hcp Hf [P63/mmc, #194], under 1.5 GPa pressure / MS2 / volume: 21 Å3/atom [experimental value: Hf (P63/mmc) at ambient pressure: volume 22.38 Å³/atom (diffraction)]
ceria (CeO2), +1.5% biaxial strain parallel to (001) / DFT (r2SCAN) / mass density: 6.971 g/cm3 / average nearest-neighbor distance ⟨dNN⟩: 2.370 angstrom / d_min(O–first shell): 2.370 angstrom / longest O–X distance (X = first-shell neighbor): 2.370 angstrom / (001) out-of-plane strain: -0.847 % [experimental value: unstrained CeO2 (Fm-3m): density 7.22 g/cm³]